Relaxed structures from a DFT study of InGaZnO4 (R3m) with Sn on 4% of the Zn sites (4.9×10²⁰ cm⁻³); crystal with Ga and Zn in separate layers, periodic array of neutral dopants, at the undoped r2SCAN lattice

They can include metastable forms, forms that only their symmetry keeps from distorting, and reference structures, such as a clean host or a free molecule. Many lattices were held, and may come from another functional.

A doped cell (25 Ga, 25 In, 100 O, 1 Sn and 24 Zn atoms), relaxed in r2SCAN on the undoped crystal's lattice:
175
Lattice="0 -9.557 -8.5883 8.2766 -4.7785 8.5883 -8.2766 -4.7785 8.5883" pbc="T T T"
Ga -1.65 -10.516 -6.072
Ga 1.65 -10.516 -6.072
O 0 -9.553 -6.061
Ga 0 -7.64 -6.074
O -1.647 -10.518 -4.105
O 1.647 -10.518 -4.105
O 0 -7.618 -4.12
In -1.687 -12.442 -3.097
In 1.687 -12.442 -3.097
In 0 -9.521 -3.097
In -4.978 -12.428 -3.044
In 4.978 -12.428 -3.044
In -3.315 -9.555 -3.048
In 3.315 -9.555 -3.048
In -1.658 -6.677 -3.044
In 1.658 -6.677 -3.044
In 0 -3.819 -3.041
O -3.308 -11.473 -1.992
O 0 -11.468 -1.966
O 3.308 -11.473 -1.992
O -1.65 -8.602 -1.992
O 1.65 -8.602 -1.992
O 0 -5.73 -1.984
Sn 0 -11.468 0.048
Zn -3.4 -11.448 -0.037
Zn 3.4 -11.448 -0.037
Zn -1.718 -8.534 -0.037
Zn 1.718 -8.534 -0.037
Zn 0 -5.717 -0.022
O -1.693 -12.446 0.523
O 1.693 -12.446 0.523
O 0 -9.514 0.523
O -4.984 -12.439 0.556
O 4.984 -12.439 0.556
O -3.306 -9.56 0.55
O 3.306 -9.56 0.55
O -1.651 -6.667 0.556
O 1.651 -6.667 0.556
O 0 -3.814 0.553
O 0 -11.468 2.344
Ga -3.323 -15.298 2.529
Ga 0 -15.288 2.531
Ga 3.323 -15.298 2.529
O -4.974 -14.34 2.522
O -1.663 -14.329 2.484
O 1.663 -14.329 2.484
O 4.974 -14.34 2.522
Ga -4.978 -12.432 2.529
Ga 4.978 -12.432 2.529
O -6.621 -11.467 2.507
O -3.309 -11.479 2.484
O 3.309 -11.479 2.484
O 6.621 -11.467 2.507
Ga -6.619 -9.557 2.525
Ga -3.308 -9.559 2.531
Ga 3.308 -9.559 2.531
Ga 6.619 -9.557 2.525
O -4.959 -8.605 2.503
O -1.645 -8.598 2.484
O 1.645 -8.598 2.484
O 4.959 -8.605 2.503
Ga -4.965 -6.692 2.525
Ga -1.655 -6.676 2.529
Ga 1.655 -6.676 2.529
Ga 4.965 -6.692 2.525
O -3.312 -5.735 2.507
O 0 -5.725 2.522
O 3.312 -5.735 2.507
Ga -3.315 -3.825 2.514
Ga 0 -3.817 2.517
Ga 3.315 -3.825 2.514
O -1.659 -2.869 2.528
O 1.659 -2.869 2.528
Ga -1.692 -12.445 2.605
Ga 1.692 -12.445 2.605
Ga 0 -9.515 2.605
O -3.299 -15.286 4.479
O 0 -15.277 4.478
O 3.299 -15.286 4.479
O -4.956 -12.417 4.479
O -1.623 -12.405 4.504
O 1.623 -12.405 4.504
O 4.956 -12.417 4.479
O -6.62 -9.551 4.474
O -3.298 -9.564 4.478
O 0 -9.595 4.504
O 3.298 -9.564 4.478
O 6.62 -9.551 4.474
O -4.971 -6.694 4.474
O -1.656 -6.702 4.479
O 1.656 -6.702 4.479
O 4.971 -6.694 4.474
O -3.334 -3.837 4.468
O 0 -3.813 4.483
O 3.334 -3.837 4.468
In 0 -17.205 5.546
In -4.968 -8.6 5.546
In 4.968 -8.6 5.546
In -6.625 -5.736 5.547
In -3.32 -5.743 5.544
In 0 -5.739 5.54
In 3.32 -5.743 5.544
In 6.625 -5.736 5.547
In -1.653 -14.342 5.574
In 1.653 -14.342 5.574
In -3.315 -11.463 5.574
In 3.315 -11.463 5.574
In -1.662 -8.601 5.574
In 1.662 -8.601 5.574
In 0 -11.468 5.654
O -1.652 -16.253 6.611
O 1.652 -16.253 6.611
O -3.309 -13.379 6.612
O 0 -13.395 6.636
O 3.309 -13.379 6.612
O -4.969 -10.507 6.611
O -1.668 -10.505 6.636
O 1.668 -10.505 6.636
O 4.969 -10.507 6.611
O -6.622 -7.645 6.605
O -3.317 -7.646 6.611
O 0 -7.647 6.612
O 3.317 -7.646 6.611
O 6.622 -7.645 6.605
O -4.97 -4.781 6.604
O -1.657 -4.774 6.596
O 1.657 -4.774 6.596
O 4.97 -4.781 6.604
Zn -1.644 -16.248 8.578
Zn 1.644 -16.248 8.578
Zn -3.302 -13.375 8.582
Zn 0 -13.386 8.606
Zn 3.302 -13.375 8.582
Zn -4.962 -10.502 8.578
Zn -1.661 -10.51 8.606
Zn 1.661 -10.51 8.606
Zn 4.962 -10.502 8.578
Zn -3.318 -7.655 8.578
Zn 0 -7.655 8.582
Zn 3.318 -7.655 8.578
Zn -6.623 -7.644 8.568
Zn 6.623 -7.644 8.568
Zn -1.683 -4.866 8.551
Zn 1.683 -4.866 8.551
Zn -4.981 -4.787 8.567
Zn 4.981 -4.787 8.567
O 0 -17.21 9.14
O -1.661 -14.342 9.142
O 1.661 -14.342 9.142
O -3.319 -11.47 9.142
O 0 -11.468 9.139
O 3.319 -11.47 9.142
O -4.973 -8.597 9.14
O -1.658 -8.593 9.142
O 1.658 -8.593 9.142
O 4.973 -8.597 9.14
O -6.629 -5.739 9.142
O -3.332 -5.742 9.144
O 0 -5.728 9.139
O 3.332 -5.742 9.144
O 6.629 -5.739 9.142
O 0 -13.381 11.084
Ga 0 -11.468 11.112
O -1.657 -10.512 11.084
O 1.657 -10.512 11.084
Ga -1.654 -8.599 11.113
Ga 1.654 -8.599 11.113
O -3.31 -7.646 11.095
O 0 -7.638 11.091
O 3.31 -7.646 11.095
O 0 -11.468 13.06
O -1.649 -8.603 13.063
O 1.649 -8.603 13.063
O 0 -9.558 15.193
Zn 0 -9.56 17.156
